Mg2 O8 Ti3 in No. 186
functional: r2SCAN meta-GGA
r2SCAN high-frequency relative permittivity: 4.59

LiSbO3 in Pnna
functional: r2SCAN meta-GGA
r2SCAN high-frequency relative permittivity: 3.55

Ca2GeO4 in Pnma
functional: r2SCAN meta-GGA
r2SCAN high-frequency relative permittivity: 3.01

Bi4 O3 Sr9 in No. 107
functional: r2SCAN meta-GGA
r2SCAN high-frequency relative permittivity: 7.75

Bi1 S3 Si1 in No. 148
functional: r2SCAN meta-GGA
r2SCAN high-frequency relative permittivity: 7.85

geikielite (MgTiO3) in R-3
functional: r2SCAN meta-GGA
r2SCAN high-frequency relative permittivity: 4.38

In5 La5 O24 Sr4 Ta2 in No. 1
functional: r2SCAN meta-GGA
r2SCAN high-frequency relative permittivity: 4.30

PNF2 in Cmc21
functional: r2SCAN meta-GGA
r2SCAN high-frequency relative permittivity: 2.29

Ga1 Se2 Tl1 in No. 140
functional: r2SCAN meta-GGA
r2SCAN high-frequency relative permittivity: 8.21
expt.: Ga1 Se2 Tl1 (C2/c): electronic permittivity = 7.84 (in the basal plane, 300 K, Wemple-DiDomenico fit to the visible and near-infrared index)

Ba1 O6 Ta2 in No. 162
functional: r2SCAN meta-GGA
r2SCAN high-frequency relative permittivity: 3.70

Mg2 O9 Ta2 Zn2 in No. 165
functional: r2SCAN meta-GGA
r2SCAN high-frequency relative permittivity: 4.09

ordered Mg0.5Zn0.5S in No. 33
functional: r2SCAN meta-GGA
r2SCAN high-frequency relative permittivity: 4.49

Cd1 Hg2 S3 in No. 36
functional: r2SCAN meta-GGA
r2SCAN high-frequency relative permittivity: 7.96

trirutile ZnTa2O6
functional: r2SCAN meta-GGA
r2SCAN high-frequency relative permittivity: 5.10

S3 Sb1 Sc1 in No. 148
functional: r2SCAN meta-GGA
r2SCAN high-frequency relative permittivity: 10.47

Ca2HfTiO6 in R3
functional: r2SCAN meta-GGA
r2SCAN high-frequency relative permittivity: 4.61

Ge1 S1 in No. 40
functional: r2SCAN meta-GGA
r2SCAN high-frequency relative permittivity: 10.33
expt.: Ge1 S1 (Pnma): electronic permittivity = 14.8 (along c)

Zn2InTaO6 in R3
functional: r2SCAN meta-GGA
r2SCAN high-frequency relative permittivity: 4.56

K2 Li2 S5 Zn3 in No. 82
functional: r2SCAN meta-GGA
r2SCAN high-frequency relative permittivity: 3.96

Mg1 O6 Pd1 Te1 in No. 102
functional: r2SCAN meta-GGA
r2SCAN high-frequency relative permittivity: 6.59

GeSeS in I212121
functional: r2SCAN meta-GGA
r2SCAN high-frequency relative permittivity: 6.19

Cl4 Sn1 Yb1 in No. 10
functional: r2SCAN meta-GGA
r2SCAN high-frequency relative permittivity: 4.90

Mg5TeSe3S in R-3m
functional: r2SCAN meta-GGA
r2SCAN high-frequency relative permittivity: 6.00

NaLuSiO4 in Pnma
functional: r2SCAN meta-GGA
r2SCAN high-frequency relative permittivity: 2.90

Al3 Cd2 Cu3 Se2 Te8 Zn2 in No. 5
functional: r2SCAN meta-GGA
r2SCAN high-frequency relative permittivity: 8.01

Li1 O8 Pa3 in No. 139
functional: r2SCAN meta-GGA
r2SCAN high-frequency relative permittivity: 5.40

Ga5 N1 O6 in No. 12
functional: r2SCAN meta-GGA
r2SCAN high-frequency relative permittivity: 4.00

Cs1 F1 O3 W1 in No. 2
functional: r2SCAN meta-GGA
r2SCAN high-frequency relative permittivity: 2.87

Cu3 Ga2 La1 O12 Rh2 in No. 201
functional: r2SCAN meta-GGA
r2SCAN high-frequency relative permittivity: 20.67

Cu3 Po3 Se1 Ta1 in No. 160
functional: r2SCAN meta-GGA
r2SCAN high-frequency relative permittivity: 9.07

Ba8 Ga4 Hf1 O24 Te2 Ti1 in No. 12
functional: r2SCAN meta-GGA
r2SCAN high-frequency relative permittivity: 4.48

Cs4 O5 Te1 in No. 79
functional: r2SCAN meta-GGA
r2SCAN high-frequency relative permittivity: 3.12